Calculated properties

We ran DFT-HSE06 on rhombohedral In1 La2 O6 Sc1 (R-3, rhombohedral) (lattice parameters set to La2AlInO6 values) and found that its mean distance to the closest neighbouring atom is 2.078 Å and its ⟨dNN⟩ (Sc site, 6-fold coordination) is 2.017 Å.
When monoclinic Mg2 O1 S3 (P2_1, monoclinic) is calculated with DFT (LDA), the theoretical E_gap is 1.5 eV.
We ran DFT-PBEsol on rhombohedral Cd1 Hg1 S4 Zn2 (R3m, rhombohedral) and found that its softest optical mode frequency at q = 0 (negative if unstable) is 26.87 cm^-1.
We ran MACE-MPA-0 (machine-learned potential) on orthorhombic Be1 Pb2 S3 (Immm, orthorhombic) (remark: without LO-TO splitting) and found that its highest-frequency Γ mode without LO–TO splitting is 279 cm^-1.
When triclinic Bi2 Br1 Cl2 I3 (P1, triclinic) is calculated with rVV10, the atomic volume is 39 Å³ per atom.
We ran DFT-PBEsol on hexagonal Ir1 Ru1 (P-6m2, hexagonal) and found that its electronic density of states near the Fermi level (within about 0.2 eV) is 0.872 states/eV per atom, its mean magnitude of the group velocity on the Fermi surface is 5.572 10⁵ m/s, its intraband plasma frequency ωp (isotropic average) is 8.125 eV, its unscreened plasma energy in the basal plane is 8.170 eV, its intraband plasma energy for polarisation parallel to the c axis is 8.034 eV and its direction-averaged ρλ is 5.005 10⁻¹⁶ Ω m².
We ran optB88-vdW on trigonal Al1 As1 Se1 Sn1 (P3m1, trigonal) and found that its elastic modulus C13 is 15.25 GPa, its elastic modulus C33 is 28.84 GPa, its elastic modulus C44 is 12.02 GPa and its polycrystalline Poisson's ratio ν (Hill average) is 0.245.
When cubic ordered Sn0.375Si0.625 (P-43m, cubic) is calculated with DFT (LDA), the elastic modulus C44 is 57.68 GPa, the polycrystalline Poisson's ratio ν (Hill average) is 0.233, the empirically predicted hardness HV is 7.121 GPa, the longitudinal sound speed in the polycrystalline material is 5.634 km s⁻¹, the transverse sound velocity vt of the polycrystalline aggregate is 3.323 km s⁻¹ and the Debye temperature from elastic wave velocities is 379.3 K.
When orthorhombic Pb1 V5 (Cmmm, orthorhombic) is calculated with DFT-r2SCAN, the atomic volume is 15 Å³ per atom.
We ran RS-DDH on tetragonal As1 Nb1 O5 (P4/n, tetragonal) and found that its theoretical E_gap is 5.6 eV.
When monoclinic Al1 As3 N3 Sb1 (Cm, monoclinic) is calculated with DFT-HSE06, the softest optical mode frequency at q = 0 (negative if unstable) is -209.5 cm^-1.
When zinc-blende GaAs (uniaxial strain ∥ [111]: +3.6%) is calculated with GFN1-xTB (tight binding) (remark: without LO-TO splitting), the highest-frequency Γ mode without LO–TO splitting is 211 cm^-1. As measured, unstrained GaAs (F-43m) has a highest zone-centre phonon of 267.5 cm⁻¹ (zone-centre TO phonon).
When monoclinic C1 F1 Sr1 (C2/m, monoclinic) is calculated with SOGGA11, the me* is 1.29 m₀.
We ran DFT-PBEsol on tetragonal Cr3 Ta4 (I4/mmm, tetragonal) and found that its softest optical mode frequency at q = 0 (negative if unstable) is 43.98 cm^-1.
We ran AK13 on LiFeF6 (R-3) (on the lattice of LiOsF6) and found that its net spin moment is 0.4 μ_B/atom.
When tetragonal Cu1 Hf1 Sc2 (P4/mmm, tetragonal) is calculated with DFT (LDA), the formation energy is -0.1 eV per atom.
When monoclinic C1 Hf2 N2 V1 (Cm, monoclinic) (lattice parameters set to Nb2VCN2 values) is calculated with DFT (LDA), the theoretical E_gap is 0.0 eV.
When tetragonal Mo4 Nb5 Rh2 Ta1 (I4/mmm, tetragonal) is calculated with PET-MAD-S 1.6 (machine-learned potential), the formation energy is -0.3 eV per atom.
We ran MACE-MPA-0+D3(BJ) (machine-learned potential) on cubic Ba2 Hf1 O6 Zr1 (Fm-3m, cubic) and found that its atomic volume is 15 Å³ per atom.
When hexagonal C2 Ge1 S1 Ti4 (P-6m2, hexagonal) (lattice parameters set to Hf4GeC2S values) is calculated with rMS-RPBEl, the electronic density of states near the Fermi level (within about 0.2 eV) is 0.489 states/eV per atom.
We ran rVV10 on orthorhombic Cl1 In1 O1 (Pmmn, orthorhombic) and found that its theoretical E_gap is 2.0 eV.
When rhombohedral ordered Mg0.8Cd0.2S (R3m, rhombohedral) is calculated with DFT-PBEsol, the bulk modulus K is 59 GPa.
When PbMgC2O6 (R-3) is calculated with PET-OMat-S (machine-learned potential), the softest optical mode frequency at q = 0 (negative if unstable) is 80.65 cm^-1.
When monoclinic Ca4 Cl5 P1 (C2/m, monoclinic) (uniaxial strain ∥ [100]: -2%) is calculated with WC, the atomic volume is 27 Å³ per atom.
When trigonal Ca2 O3 Sr1 (P-3m1, trigonal) (under 6 GPa pressure) is calculated with DFT (LDA), the softest optical mode frequency at q = 0 (negative if unstable) is 134.8 cm^-1, the mean electronic dielectric constant ε∞ is 3.939, the orientationally averaged refractive index in the long-wavelength limit is 1.985 and the birefringence Δn (ne − no) is 0.003.
We ran DFT-HSE06 on rhombohedral ordered Mg0.8Zn0.2S (R-3m, rhombohedral) and found that its theoretical minimum direct energy gap is 3.328 eV.
When tetragonal Ge1 Nb1 Ti1 (I4/mmm, tetragonal) is calculated with PET-OMat-S (machine-learned potential), the bulk modulus K is 139 GPa.
We ran DFT-r2SCAN on half-Heusler TiPtSn and found that its atomic volume is 20 Å³ per atom. Experiment gives TiPtSn (F-43m) a volume of 19.48 Å³/atom (diffraction).
When orthorhombic Nb1 Si6 V1 W1 (Fmm2, orthorhombic) is calculated with r2SCAN+SOC, the electronic density of states near the Fermi level (within about 0.2 eV) is 0.298 states/eV per atom.
When CuInSSe (I212121) (-1.5% uniaxial strain along [001]) is calculated with DFT-HSE06, the atomic volume is 23 Å³ per atom.
When tetragonal Cr1 Hf4 (I4/m, tetragonal) is calculated with DFT-r2SCAN, the elastic modulus C33 is 221.6 GPa, the elastic modulus C44 is 39.22 GPa, the polycrystalline Poisson's ratio ν (Hill average) is 0.366, the longitudinal sound speed in the polycrystalline material is 3.482 km s⁻¹, the transverse sound velocity vt of the polycrystalline aggregate is 1.602 km s⁻¹ and the Debye temperature from elastic wave velocities is 197.9 K.
When rhombohedral Al1 As1 Cd1 Se1 (R3m, rhombohedral) is calculated with DFT-r2SCAN, the softest optical mode frequency at q = 0 (negative if unstable) is 52.25 cm^-1, the mean electronic dielectric constant ε∞ is 7.462 and the orientationally averaged refractive index in the long-wavelength limit is 2.732.